1. MgMnZn2Cl8, two-dimensional crystal: LDA ionization potential (IP) 6.24 eV
2. lanthanum orthotantalate (C2/c, #15), (010) surface plane, 17.1 Å film: r2SCAN electron affinity (EA) 2.75 eV
3. NbWC (P3m1, #156), (11-20) surface plane, 6.2 Å film: PBEsol surface energy 3.66 J m⁻²
4. Ga2SeS (P-6m2, #187), Bi dopant on a S site (BiS), 1 in 8: rev-vdW-DF2 substitution energy 2.55 eV
5. SrCa5 (C2/m), (100) surface, 13.0 Å film: PBEsol work function 1.56 eV
6. Pb3SSeTe (P3m1), (11-20) surface, 4.3 Å film: PBE electron affinity (EA) 3.25 eV
7. BST 50/50 (I4mm, #107), vanadium dopant on a Ti site, 1 in 6: PBE (remark: doubtful: the moment doesn't fit the electron count, so bands are partly filled on this k-mesh) total magnetic moment per cell 0.871 μB, max. atomic spin moment ms 0.708 μB
8. LiAuSn2 (P-3m1, #164), (10-10) surface plane, 3.7 Å film: LDA (remark: doubtful) average DOS within approximately ±0.2 eV of the Fermi level 0.443 states/eV per atom
9. zirconium orthogermanate (P4/nbm, #125), In dopant on a Ge site (InGe), 1 in 4: PBE (remark: doubtful: it includes the strain energy of another functional's geometry) substitution energy 2.22 eV
10. Sn3CGe2 (P3m1), (11-20) surface, 8.3 Å film: PBE+rVV10L electron affinity (EA) 4.21 eV
11. W3MoS2Se6 (P3m1, #156), neutral Mo on the W site (MoW) (site 3 of 3), 36-atom cell: PBE theoretical maximum bandgap in the neighbourhood of the Fermi energy 0.586 eV, theoretical E_LUMO − E_HOMO 0.586 eV
12. AlAs, (001) film, about 8 Å thick: LDA work function 4.80 eV
13. Sc3AlN4 (P-43m, #215): PBE maximum zone-centre vibrational frequency of the computational cell 615.4 cm⁻¹, E_mix (ref. AlN and ScN, both F-43m) 74.37 meV/atom
14. GeSiO4 (Pc, #7): PBEsol shortest interatomic contact 1.619 angstrom
15. VCoSi (Pnma, #62): PBE lattice parameter a 5.969 angstrom, b lattice parameter 3.563 angstrom, c-axis lattice parameter 6.840 angstrom, volumetric mass density 6.299 g/cm^3, average nearest-neighbor distance 2.340 angstrom, shortest interatomic contact 2.251 angstrom; vs experiment: a = 5.954, b = 3.596, c = 6.856 Å (293 K, diffraction, on the paper's own axes)
16. hafnium(IV) silicate (Pmn2_1, #31), (100) surface plane, 4.5 Å film: r2SCAN electron affinity (EA) 3.22 eV
17. Zr3O (R-3c, #167), neutral missing O atom (VO), 32-atom cell: PBE average outward displacement of the defect's nearest neighbors 0.008 angstrom, maximum change in position of a host atom 0.048 angstrom
18. zinc blende titanium(IV) carbide, (110) surface plane, 11.6 Å film: PBEsol electron affinity (EA) 3.41 eV
19. K2MgZnF6 (Fm-3m), neutral K vacancy, 30-atom cell: revPBE+D3 (remark: doubtful) theoretical maximum bandgap in the neighbourhood of the Fermi energy 6.158 eV, theoretical E_LUMO − E_HOMO 0.000 eV
20. Rb₃K₃Au₂O₂ (P4̄m2, #115), neutral potassium-on-rubidium antisite defect (site 1 of 2), cell size N_atoms = 30: HSE06@PBE theoretical maximum bandgap in the neighbourhood of the Fermi energy 1.531 eV, theoretical E_LUMO − E_HOMO 1.531 eV
21. BaSrRh4Ge4 (C2/m, #12): MACE-MPA-0 (machine-learned potential) bulk modulus K 60 GPa
22. Na2Li4CdCl8 (I4/mmm, #139), neutral interstitial F atom (F_i), 30-atom cell, from the pure elements: PBE+D3 (remark: doubtful: it includes the strain energy of another functional's geometry) defect formation energy -0.84 eV
23. elemental antimony, (0001) thin film, about 7 Å thick: PBEsol lattice parameter a 4.311 angstrom, average nearest-neighbor distance 2.911 angstrom, z_max − z_min of the atomic positions 5.219 angstrom
24. lanthanum oxyselenide (P-3m1, #164), As dopant on a Se site (AsSe), 1 in 6: WC (remark: doubtful: the moment doesn't fit the electron count, so bands are partly filled on this k-mesh) total magnetic moment per cell 0.772 μB, max. atomic spin moment ms 0.489 μB
25. Cs2AgInClF5 (I4mm): PBEsol V/N 20.3 Å³/atom
26. SnPt3S2Se6 (P3m1, #156), neutral missing S atom (VS) (next to 3 Sn), 36-atom cell: r²SCAN+D3(BJ) average DOS within approximately ±0.4 eV of the Fermi level 0.106 states/eV per atom
27. L12 NbCo3 (Pm-3m), (111) surface, 4.1 Å film: PBE (remark: doubtful: it includes the strain energy of another functional's geometry) surface energy 2.52 J m⁻²
28. CdI2-type stannic selenide, neutral interstitial Cu atom (Cu_i), 27-atom cell: LDA theoretical E_LUMO − E_HOMO 0.000 eV
29. MoFe3 (P6_3/mmc, #194), (0001) surface plane, 4.0 Å film: CHGNet 0.3.0 (machine-learned potential) surface energy 1.52 J m⁻²
30. CaF2-type cobalt disilicide, (111) surface plane, 12.4 Å film: PBEsol average DOS within approximately ±0.2 eV of the Fermi level 0.531 states/eV per atom
31. WMoSe4 (P-6m2), neutral W-on-Mo antisite, under +0.75% of biaxial strain in the (0001) plane, 24-atom cell, from the pure elements: LDA (remark: doubtful: it includes the strain energy of another functional's geometry) defect formation energy 0.36 eV
32. RuCoCu2 (P3m1, #156), (11-20) surface plane, 6.4 Å film: PBEsol average nearest-neighbor distance 2.422 angstrom, height difference between the highest and lowest nuclei in the film 5.064 angstrom, shortest interatomic contact 2.356 angstrom